Calculated properties

rev-vdW-DF2 gives TiSn2S4Se2 (space group P3m1, No. 156) a mean atomic volume of 22.8 Å^3/atom.
PBE gives IrCu2 (space group P-3m1) (-4.5% biaxial strain in the (0001) plane, other dimensions held) a lowest zone-centre optic mode frequency (negative when imaginary) of 90.96 1/cm.
AM05 gives calcium lead tin oxide (Ca2PbSnO6) (space group I4/m, No. 87) (pressurized to 6 GPa) a mean atomic volume of 13.0 Å^3/atom.
WC gives ordered InTe0.5S0.5 (space group Ama2, No. 40) a mean atomic volume of 28.2 Å^3/atom.
CHGNet 0.3.0 (machine-learned potential) predicts that 2H-carborundum (ε_biax = +1.5% in the (10-10) plane, all other strains zero) has a strain energy per atom of 6.410 meV per atom and a mean in-plane stress (negative in compression) of 5.963 GPa.
r²SCAN gives CsYCdSe3 (space group Cmcm) (+3.6% shear strain between [010] and [001]) a calculated smallest valence-to-conduction band gap at the same k-point of 2.736 eV. In experiments on CsYCdSe3 (Cmcm), the optical gap is 2.54 eV (for light along the 11.1 Å axis, at an unstated temperature, by optical absorption, on a single crystal).
B3LYP predicts that ordered ZrS1.5Se0.5 (space group P3m1, No. 156) (same cell size and shape as Sn2S3Se) has a calculated smallest valence-to-conduction band gap at the same k-point of 2.289 eV.
PBEsol gives cadmium mercury zinc selenide (CdHgZn2Se4) (space group P3m1, No. 156) (ordering with P3m1 symmetry, 10% of pairs unlike) a theoretical density of 6.199 g/cm³, a mean NN distance of 2.514 Å, a lattice constant a of 4.138 Å and a c-axis lattice parameter of 27.44 Å.